Simulation summary

Task: estimate the PET-OMAD-S (machine-learned potential) result for cubic Hf (Im-3m).
Answer: volume 21 Å³ per atom
Experimentally, Hf (P63/mmc) has a volume of 22.35 Å³/atom (diffraction).

Q: What does WC give for orthorhombic Ta2NbC3 (Immm) (+5.4% shear deformation between [100] and [010])?
A: The computed band gap is 0.0 eV.